At the GGA-PBE level, ReNb (Pm-3m) (P = 4 GPa) shows an atomic volume of 16.1 Å³/atom.

According to vdW-DF, rutile SnO2 (P42/mnm) has a calculated electronic band gap of 0.00 eV. In experiments on it, the band gap is 3.5 eV (n-type electrode).

According to GGA-PBEsol, GeSi7 (Pm) (-1.2% uniaxial deformation along [001]) has an atomic volume of 20.3 Å³/atom.

According to GGA-PBEsol, YNbO4 (yttrium niobate) (I-4m2) (lattice fixed to that of TiNbO4) has an average nearest-neighbor distance ⟨dNN⟩ of 1.929 Å and a mean bond length between the Y site and its 6 nearest neighbours of 2.099 Å.

At the GGA-PBEsol level, cubic barium titanate shows a calculated electronic band gap of 1.77 eV. In the lab, it shows a band gap of 3.41 eV (thermal gap from high-temperature equilibrium conductivity (above 600 C), conductivity minimum vs PO2).

According to GGA-PBEsol, MgRhGe3 (I4mm) has an out-of-plane (c-axis) ρλ product of 33.35 10⁻¹⁶ Ω m².

According to DFT-LDA, InSbSe3 (R3m) (P = 4 GPa) has a density of states within about 0.2 eV of the Fermi energy of 0.390 states/eV per atom.

At the GGA-PBE level, Al2AsSb (R3m) shows a unit-cell edge length a of 4.226 Å, a unit-cell parameter c of 20.74 Å, a volumetric mass density of 3.892 g/cm³ and an average nearest-neighbor distance ⟨dNN⟩ of 2.540 Å.

At the GGA-PBEsol level, CuMnSb (I-4m2) (-4.5% uniaxial strain along [100], other dimensions held) shows an average nearest-neighbor distance ⟨dNN⟩ of 2.535 Å, a minimum first-shell distance around Cu of 2.535 Å and a first-shell Cu bond distance (max.) of 2.568 Å.

At the GGA-PBEsol level, Sc2V2PtCu (P4/mmm) shows an atomic volume of 16.0 Å³/atom.

According to GGA-PBEsol, LaSc4InN6 (C2/m) has a formation energy of -1.50 eV atom⁻¹.

At the SevenNet-l3i5 (machine-learned potential) level, TiScO3 (R3c) shows an elastic stiffness constant C44 of 62.55 GPa.

According to SevenNet-0 (machine-learned potential), BiPd (Cmc21) has an atomic volume of 22.0 Å³/atom. Measurements on it find a volume of 20.90 Å³/atom (diffraction).

According to r²SCAN, MgCo6Si4Ge2 (P3m1) ((0001) in-plane biaxial strain of +1%) has a density of states within about 0.4 eV of the Fermi energy of 0.396 states/eV per atom, a ΔE vs. the undeformed cell of 3.373 meV atom⁻¹ and an average in-plane stress (tensile positive) of 3.942 GPa.

At the revPBE level, CoNiB2 (P21/m) shows a density of states within about 0.2 eV of the Fermi energy of 0.464 states/eV per atom.

According to HSE06@PBE, LaLuO3 (lanthanum lutetium oxide) (P3m1) (+1.5% uniaxial deformation along [11-20]) (remark: doubtful: the k-points may have missed a band edge, or a crossing of bands) has a calculated lowest direct bandgap of 6.380 eV. Measurements on unstrained LaLuO3 (perovskite, Pnma) find an optical gap of 5.6 eV.

According to r²SCAN, SrFeO2 (P4/mmm) (lattice fixed to that of CaFeO2) has a magnetic moment per atom of 0.88 μB/atom.

According to DFT-LDA, PbHfO3 (lead hafnate) (Pm-3m) (lattice fixed to that of PbTiO3) has a directionally averaged hole effective mass (harmonic mean) of 0.404 mₑ.

According to MS2, δ′-NbN (P63/mmc) has an atomic volume of 10.6 Å³/atom. In the lab, NbN (P63/mmc) shows a volume of 10.55 Å³/atom (diffraction).

At the PET-OMat-S (machine-learned potential) level, PbFe2HfO6 (R32) shows a wavenumber of the lowest-lying optical phonon at the Brillouin zone centre (negative if imaginary) of -235.2 cm^-1.

According to GGA-PBEsol, HfZrSi2O8 (C222) has a volumetric mass density of 5.546 g/cm³, an average nearest-neighbor distance ⟨dNN⟩ of 1.830 Å, a unit-cell edge length a of 5.254 Å, a b lattice parameter of 9.844 Å, a unit-cell parameter c of 5.254 Å and a mean bond length between the Si site and its 6 nearest neighbours of 1.834 Å.

At the GGA-PBEsol level, Mg3Zn5O8 (Cm) (-1% uniaxial deformation along [100]) shows a directionally averaged hole effective mass (harmonic mean) of 0.693 mₑ, a ΔE vs. the undeformed cell of 0.481 meV atom⁻¹ and a σ (uniaxial, tension positive) of -1.150 GPa.

At the revPBE+D3(BJ) level, AgSbOTe (P3m1) (P = 6 GPa) (remark: doubtful) shows a density of states within about 0.4 eV of the Fermi energy of 0.407 states/eV per atom.

At the PBE0 level, cubic perovskite calcium hafnate (Pm-3m) shows a calculated electronic band gap of 6.05 eV.

At the GGA-PBEsol level, ZrTiGe2Si2 (F222) shows a density of states within about 0.2 eV of the Fermi energy of 0.361 states/eV per atom.

According to GGA-PBEsol, In2GaAlO6 (R3) has a wavenumber of the lowest-lying optical phonon at the Brillouin zone centre (negative if imaginary) of 137.4 cm^-1.

At the GGA-PBEsol level, Li4Cu2AgAl (R-3m) shows a volumetric mass density of 4.454 g/cm³, an average nearest-neighbor distance ⟨dNN⟩ of 2.547 Å, a unit-cell edge length a of 4.240 Å, a unit-cell parameter c of 20.81 Å and a mean bond length between the Cu site and its 14 nearest neighbours of 2.775 Å.

At the vdW-DF level, CuAu-ordered GaAlN2 ((001) in-plane biaxial strain of -2%) shows a calculated electronic band gap of 2.80 eV.

At the GGA-PBE level, Mn2AlAs3 (P-6m2) (at 9 GPa) shows a density of states within about 0.2 eV of the Fermi energy of 0.640 states/eV per atom.

According to PET-MAD-S 1.6 (machine-learned potential), GeSi5 (I-4m2) (remark: without LO-TO splitting) has a highest optical phonon frequency at Γ of 498 cm^-1.

At the CHGNet 0.3.0 (machine-learned potential) level, Sc3W3Sb2 (Amm2) (P = 2 GPa) (remark: doubtful: it relaxed to a cell whose proportions differ from the given one's by over 8%) shows an atomic volume of 18.6 Å³/atom.

According to GGA-PBEsol, NbMnIrNi (Pmm2) (-1% uniaxial strain along [100]) has a first-shell Mn bond distance (max.) of 2.740 Å and an average transverse strain of 0.213 %.